First-principles data

Calculations on Cd3Zn2Te5 in R3m (+3% uniaxial strain along [11-20], other dimensions held) with PET-OMat-S (machine-learned potential) yield a lowest Γ-point phonon frequency excluding acoustic modes (imaginary reported as negative) of 23.13 1/cm.
With PET-OMat-S (machine-learned potential), we obtain for Ta2Pt3 in I4/mmm an elastic modulus C44 of 108.5 GPa, a Poisson's ratio (Hill) of 0.310, a longitudinal sound velocity vl (polycrystalline) of 4.285 km s⁻¹, a S-wave velocity of the polycrystalline material of 2.249 km s⁻¹ and an elastic-constant Debye temperature TD of 295.3 K.
With PET-OMat-S (machine-learned potential), we obtain for orthorhombic BeCd3Se2Te2 in Cmm2 a lowest Γ-point phonon frequency excluding acoustic modes (imaginary reported as negative) of 36.70 1/cm, an orientation-averaged phonon thermal conductivity at room temperature of 3.476 W/(m·K) and a directionally averaged lattice thermal conductivity at room temperature without isotope scattering of 3.537 W/(m·K).
Calculations on monoclinic Ag2Al2Se3Te in C2 with r2SCAN meta-GGA yield an average high-frequency dielectric constant of 6.492 and a long-wavelength refractive index n∞ averaged over polarisation directions of 2.548.
In experiments on AlN (P63mc) at ambient pressure, the volume is 10.43 Å³/atom (diffraction). With r²SCAN+rVV10, we obtain for tetragonal aluminum nitride in P42/mnm (at a pressure of 6 GPa) an average volume per atom of 10 Å3/atom.
With rVV10, we obtain for monoclinic Bi2As3P3S12 in Pm a ΔEf of -0.2 eV/atom.
Calculations on Cu7Co in Fm-3m (on the lattice of Rh7Co) with r2SCAN meta-GGA yield a density of states within about 0.2 eV of the Fermi energy of 0.343 states/eV per atom, a spin polarisation in the vicinity of the Fermi level of -5.22 % and a highest spin moment of any atom of 2.030 μB.
Calculations on ScVO2Br2 in Pmm2 with r²SCAN+D3(BJ) yield a theoretical Eg of 0.3 eV.
Calculations on Ca2C4N4SeS3 in P1 with GGA-PBEsol yield an average volume per atom of 17 Å3/atom.
With HSE06 hybrid DFT, we obtain for dolomite CaMgC2O6 a theoretical Eg^dir of 7.725 eV.
With r2SCAN meta-GGA, we obtain for orthorhombic Si7C in Amm2 (ε_biax = -1% in the (010) plane) a density of states within about 0.2 eV of the Fermi energy of 0.067 states/eV per atom, an energy relative to the unstrained structure of 2.535 meV/atom and a mean biaxial stress (tension positive) of -2.267 GPa.
Calculations on hexagonal rubidium phosphide in P6/mmm with r2SCAN meta-GGA yield a ΔEf of -0.2 eV/atom.
Calculations on KNbCl6 in R-3 (at 8 GPa) with r2SCAN meta-GGA yield an average volume per atom of 21 Å3/atom.
Calculations on PtCu in P4mm with OFR2 yield a ΔEf of -0.1 eV/atom.
With r2SCAN meta-GGA, we obtain for orthorhombic Ba2Br5 in Ibam (biaxially strained by -2.25% in the (001) plane, cell otherwise fixed) an average nearest-neighbor distance of 3.201 angstrom, a shortest center-to-vertex distance in the Br coordination polyhedron of 3.149 angstrom and a maximum first-shell bond length around bromine of 3.850 angstrom.
Calculations on BiSe2 in P-1 with rVV10 yield a lowest Γ-point phonon frequency excluding acoustic modes (imaginary reported as negative) of 33.96 1/cm.